Computed values

- zinc blende HgTe: PBEsol atomic volume 35.6 Å³ per atom [expt.: volume 33.50 Å³/atom (diffraction)]
- Ti4CN (space group #119), uniaxial strain ε = -1% along [100]: GFN1-xTB (tight binding) atomic volume 12.5 Å³ per atom
- Li2Sn (space group #225): LAK atomic volume 24.6 Å³ per atom
- PbBe2Ge2 (space group #129), uniaxial strain ε = +4.5% along [100]: PET-OMAD-S (machine-learned potential) atomic volume 16.9 Å³ per atom
- PtSeTe (space group P3m1), at 1.5 GPa: vdW-DF2 (remark: doubtful: it relaxed to a cell whose proportions differ from the given one's by over 8%) atomic volume 26.0 Å³ per atom
- WMoPt2 (space group #6), uniaxial strain ε = +1.5% along [001]: r²SCAN atomic volume 15.4 Å³ per atom
- o-HfO2 (space group #29), uniaxial strain ε = -1% along [100]: PBE atomic volume 11.2 Å³ per atom [expt.: unstrained HfO2 (P21/c): volume 11.53 Å³/atom (diffraction)]
- InGa3Al2N6 (space group Cm), +2% biaxial strain in the (001) plane: PBEsol atomic volume 12.0 Å³ per atom
- Ta4Co6RhCu (space group #8), under 3 GPa: PBEsol atomic volume 12.6 Å³ per atom
- TaSbSe5 (space group #107): PBE atomic volume 48.4 Å³ per atom
- ScGaN2 (space group #166): rev-vdW-DF2 atomic volume 10.6 Å³ per atom
- Y3Si6N11 (space group #100), uniaxial strain ε = +1% along [001]: MACE-MPA-0+D3(BJ) (machine-learned potential) atomic volume 11.8 Å³ per atom
- HfTi4Se10 (space group #164), (0001) plane strained biaxially by +2.4%: optB88-vdW atomic volume 23.8 Å³ per atom
- GaInO3 (space group #155), uniaxial strain ε = +1.5% along [0001]: r²SCAN atomic volume 11.3 Å³ per atom [expt.: unstrained GaInO3 (P63/mmc): volume 11.42 Å³/atom (diffraction)]
- LaLu2TiO6 (space group #156): MACE-MPA-0 (machine-learned potential) atomic volume 13.0 Å³ per atom
- Hg6STe5 (space group #115): Stillinger-Weber (force field) atomic volume 32.1 Å³ per atom
- CsGeI2Br (space group #47), under 1 GPa: PW91 atomic volume 38.4 Å³ per atom
- ScAlGa6O12 (space group #1), (001) plane strained biaxially by +1.5%: PBE atomic volume 11.3 Å³ per atom
- BaSrHf2O6 (space group Fm-3m), at 7.5 GPa: PBE atomic volume 13.9 Å³ per atom
- hexagonal WO3 (space group #191), uniaxial strain ε = +0.8% along [0001]: PBEsol atomic volume 15.2 Å³ per atom [expt.: unstrained WO3 (P6/mmm): volume 14.99 Å³/atom (diffraction)]
- SiGe (space group #8), under 3 GPa: GFN1-xTB (tight binding) atomic volume 23.0 Å³ per atom
- GeSi3O8 (space group C2), +0.8% biaxial strain in the (001) plane: PET-OMat-S (machine-learned potential) atomic volume 15.6 Å³ per atom
- Pt7Au (space group #225): PBEsol atomic volume 15.3 Å³ per atom
- Al5BN6 (space group P3m1), at 5 GPa: r²SCAN atomic volume 9.5 Å³ per atom
- Si2GeSn (space group #115), (001) plane strained biaxially by +1.2%: PBE atomic volume 25.4 Å³ per atom
- Pb2SnTiS6 (space group #38): PBEsol atomic volume 27.0 Å³ per atom
- HfSi2O6 (space group #21), under 2 GPa: PBEsol atomic volume 16.6 Å³ per atom
- Zn2SSe (space group #160): PBE atomic volume 21.8 Å³ per atom
- GeSn2N4 (space group P21/m), +1.5% uniaxial strain along [001]: PET-OMat-S (machine-learned potential) atomic volume 15.7 Å³ per atom
- TaNb3Co8 (space group #160): PBE atomic volume 12.6 Å³ per atom
- LaNiAl3 (space group I4mm): PET-OMat-S (machine-learned potential) atomic volume 19.3 Å³ per atom
- SbGaPAs (space group #156): PET-OMat-S (machine-learned potential) atomic volume 28.7 Å³ per atom